Calculated properties

cubic AlCoCu (110) surface (space group F-43m), d_slab = 9.8 Å | DFT (PBE) | work function: 4.21 eV
layered LiCoO2 (space group R-3m), (11-20) surface, 4.3 Å film | DFT (PBE) | work function: 4.44 eV; vs experiment: LiCoO2 (R-3m): work function 4.36 eV (p-type)
orthorhombic CFe2 (001) surface (space group Pnnm), d_slab = 7.0 Å | DFT (PBEsol) | work function: 4.61 eV
tetragonal Ge2W (110) surface (space group I4/mmm), d_slab = 7.0 Å | RPBE | work function: 4.07 eV
CdI2-type PtSe2, sheet, number of layers: 5 | PBE+D3(BJ) | work function: 4.73 eV
tetragonal InN2Y (001) surface (space group I41/amd), d_slab = 4.6 Å | DFT-LDA (remark: doubtful: the k-mesh, or the interpolation on it, may be too coarse) | work function: 4.06 eV
hexagonal close-packed Ru (0001) surface, d_slab = 10.7 Å | r2SCAN meta-GGA | work function: 4.92 eV; vs experiment: work function 5.52 eV (single crystal, (0001) face, photoemission)
Zr2CS MAX phase (space group P63/mmc), (11-20) surface, 6.8 Å film | r2SCAN meta-GGA | work function: 3.21 eV
hexagonal C2CrNb (11-20) surface (space group P-6m2), d_slab = 4.4 Å | DFT (PBE) (remark: doubtful) | work function: 3.96 eV
AuCuSb2, (10-10) film, ~11 Å thick, outermost Sb replaced by In | DFT-LDA | work function: 4.24 eV
rhombohedral In2PSb (11-20) surface (space group R-3m), d_slab = 7.9 Å | PBEsol+SOC | work function: 4.56 eV
hexagonal FeTe (space group P63/mmc), (11-20) surface, 4.0 Å film | DFT (PBEsol) | work function: 4.89 eV; vs experiment: FeTe (P4/nmm): work function 4.43 eV (film, 10 layers, (001) face, UPS)
S4TaW, Nb-on-Ta substitution (Nb(Ta)) in a sheet, substituted fraction x = 1/6 | DFT (PBE) | work function: 5.80 eV
AlNi, (11-20) film, approx. thickness: 8 Å, orientation: {110} (parent cubic basis), substitution: Sn for outermost Al | DFT (PBEsol) | work function: 4.30 eV
Ni2SbPS6 (space group P31m), sheet, 2 layers | r2SCAN meta-GGA (remark: doubtful) | work function: 5.67 eV
tetragonal AsTa (100) surface (space group I41md), d_slab = 5.1 Å | HSEsol (remark: doubtful: the step to a band edge, which was taken from another method's bands, may not hold here) | work function: 4.75 eV
MnP-type NiSi (100) surface (space group Pnma), d_slab = 10.4 Å | DFT (PBE) | work function: 4.84 eV; vs experiment: NiSi (Pnma): work function 4.82 eV
θ-CuGa2 (001) surface (space group P4/mmm), d_slab = 5.8 Å | PW91 | work function: 4.42 eV
MgAgAs-type AuScSn (110) surface, d_slab = 6.8 Å | vdW-DF-C09 | work function: 4.16 eV
Si2W, (001) film, ~12 Å thick | RPBE | work function: 4.34 eV
bcc Nb (111) surface, d_slab = 8.6 Å | DFT (PBE) | work function: 3.75 eV; vs experiment: work function 3.88 eV (bcc, single crystal, (111) face, thermionic emission)
TiSnSe4 (space group P2/m), sheet, 2 layers | DFT-LDA | work function: 5.97 eV
L12 Au3Li (111) surface, d_slab = 6.9 Å | DFT (PBEsol) | work function: 4.79 eV
O1-CoO2 (space group P-3m1), sheet, number of layers: 3 | PBE+D3(BJ) | work function: 7.64 eV